First-principles data

formula  space group  case  measured  functional  remark  calculated band gap [eV]
SrNiAuAg  R3m, no. 160  -  -  LDA  -  0.0
PbMg2CdZn2Se6  Cm, no. 8  -  -  GW (G0W0@r2SCAN)  -  2.6
cubic magnesium peroxide  -  (001)-plane biaxial strain: -3%, cell clamped out of plane  MgO2 (Pa-3): optical gap 4.41 eV (nanostructure, UV-Vis absorption)  AM05  -  3.9
ZrIr2In  Fm-3m, no. 225  -  -  PBEsol  -  0.0
TiGeO4  Cmmm, no. 65  -  -  DSH  -  3.7
Ca4Co4BCSi2  C2/m, no. 12  -  -  HISS  -  0.0
GaSbTeO6  P312  -  -  PBEsol  doubtful: two programs disagree under PBEsol  0.5
3R-tungsten disulfide  R3m, no. 160  ε_[11-20] = +0.5%, uniaxial  unstrained WS2 (3R, R3m): optical gap 2.07 eV  HSE06+D3(BJ)  -  1.6
ordered ZnAl0.5Ga1.5O4  R-3m, no. 166  -  -  HSE12s  -  5.2
L12 Cu3Pt  -  -  band gap 0 eV (ordered L1_2, metallic, no gap)  BEEF-vdW  -  0.0
ordered K0.5Rb0.5AlS2  Pm, no. 6  -  -  HSE06  -  4.2
LiInSb  P-3m1, no. 164  -  -  PBEsol+D3(BJ)  -  0.0
OsGe  P2_13, no. 198  -  -  HSE06  -  1.0
V4MoC4  I4/m, no. 87  -  -  HSEsol+SOC  -  0.0
GaAlWO6  P-31c  on the lattice of InAlWO6  -  r2SCAN+D3(BJ)  -  2.6
VTa4  R-3m, no. 166  -  -  r2SCAN-L  -  0.0
BaNiAs2  Cmcm, no. 63  -  -  HSE06  -  0.0
KBiSe2  R3m  at 3 GPa  KBiSe2 (R-3m): optical gap 1.09 eV (at room temperature, by diffuse reflectance, on a powder)  GW (G0W0@r2SCAN)  -  1.9
SnPbSi2O8  Cmmm, no. 65  -  -  TASK  -  2.3
VPt3  Pm-3m, no. 221  ε_[111] = +1%, uniaxial  -  LAK  -  0.0
lanthanum nickel borocarbide  I4/mmm, no. 139  -  -  r²SCAN  -  0.0
alpha-NSe  -  at 1 GPa  -  HSE06+D3(BJ)  -  2.8
Ga2AlP2As  Cm, no. 8  -  -  HSE06  -  2.1
ZrSn2S4Se2  Cm, no. 8  (010)-plane biaxial strain: +1.5%, cell clamped out of plane  -  HSE06+D3(BJ)  -  1.0